Sc7Si2Te2 (space group Imm2)
functional: r2SCAN+rVV10
mass per unit volume: 4.30 g/cm^3
energy relative to the most stable decomposition products: 36 meV atom⁻¹
cohesive energy: 4.90 eV per atom
Fermi-level density of states: 0.62 per eV per atom

ordered Ta$_{1.5}$Nb$_{0.5}$Se (space group P4mm)
functional: rev-vdW-DF2
total magnetic moment per atom: 0.0 μB/atom

CaLa$_{4}$O$_{13}$Si$_{3}$ (space group P6$_{3}$)
functional: HSE
computed band gap E$_{g}$: 6.5 eV

(110) P$_{2}$S$_{6}$Ti surface (space group Fdd2)
functional: r2SCAN+rVV10
surface energy σ: 0.2 J/m2

lead manganese fluoride PbMn$_{2}$F$_{6}$ (space group Pnma)
functional: r2SCAN+U
computed smallest direct gap: 4.00 eV
computed band gap with SOC: 3.63 eV

tantalum molybdenum silicide Ta$_{2}$Mo$_{3}$Si (space group P6$_{3}$/mmc), (10$\bar{1}$2) facet
functional: r2SCAN+rVV10
surface energy σ: 3.1 J/m2

(100) Al$_{2}$O$_{4}$Zn spinel surface (space group Fd$\bar{3}$m)
functional: HSE06, as a correction to r2SCAN+rVV10
IP_HSE06: 7.32 eV
electron affinity χ of the lowest-energy surface calculated with HSE06: 1.27 eV

HfMoTc intermetallic (space group Imma)
functional: r²SCAN
elastic shear modulus: 54 GPa
E: 149 GPa

scheelite O$_{4}$SmV
functional: G0W0 with the Bethe-Salpeter equation (from r2SCAN)
remark: 4f levels left out
computed optical band gap (G0W0-BSE): 3.69 eV
lowest zero-momentum exciton energy E$_{X}$ (G0W0/BSE): 3.71 eV
computed excitonic binding energy entering the optical bandgap: 1.27 eV

Al$_{15}$Ga$_{32}$O$_{72}$Sb (space group P3)
functional: r²SCAN
computed band gap E$_{g}$: 1.8 eV

(01$\bar{1}$2) CuPSeSi surface (space group R3m)
functional: RPBE
surface energy σ: 0.3 J/m2

Pb3GeTe4 (space group P4/mmm)
functional: HSE
computed band gap E$_{g}$: 0.9 eV

Y24ZnTa8N32 (space group Fmmm), no spin
functional: r²SCAN
formation energy per atom: -1.6 eV per atom

LaAuO3 (space group C2/m)
functional: r²SCAN
volume: 15 Å³/atom
experiment: LaAuO3 (Pbcm): volume = 15.02 Å³/atom (diffraction)

potassium copper telluride KCuTe (space group P6$_{3}$/mmc)
functional: r²SCAN
elastic shear modulus: 21 GPa
E: 52 GPa

lithium niobium tungsten oxide LiNbWO$_{6}$ (space group R3)
functional: r²SCAN
elastic shear modulus: 41.5 GPa
E: 107 GPa

GeO$_{5}$SrZr (space group C2/c)
functional: HSE
computed smallest direct gap: 5.49 eV

anti-CdI2-type OTi$_{2}$ (space group P$\bar{3}$m1)
functional: r2SCAN+D4
B$_{0}$: 200 GPa

gadolinium vanadium germanide GdV$_{6}$Ge$_{6}$ (space group P6/mmm)
functional: r²SCAN
remark: the magnetic order is undecided
highest magnetic moment on any atom: 7.05 μ_B
magnetization: 0.40 T
absolute value of the spin polarization at E$_{F}$: 4 %
ferromagnetic stabilization energy relative to the lowest competing magnetic order: 0.0 meV per magnetic atom

UNiSb2 (space group P4/nmm)
functional: r²SCAN
volume: 22 Å³/atom

titanium molybdenum carbide Ti$_{2}$Mo$_{2}$C$_{3}$ (space group C2/m), dilute Se dopant
functional: r²SCAN
heat of solution of selenium on the carbon sublattice: 2.21 eV
ΔH$_{sol}$(Se on C site) at saturation: 3.73 eV
volume change per Se atom substituting for C: 14.5 Å^3

CsAuZn$_{2}$ intermetallic (space group R3m), (0001) facet
functional: RPBE
remark: relaxed again to a c axis 6% longer than its try's
DFT (RPBE) adsorption energy for H*: 0.202 eV

magnesium titanium oxide MgTi$_{11}$O$_{20}$ (space group Cm)
functional: r2SCAN+U
B$_{0}$: 175 GPa

niobium tungsten oxide NbWO$_{5}$ (space group P$\bar{1}$), (1$\bar{1}$0) facet
functional: r²SCAN
workfunction: 5.8 eV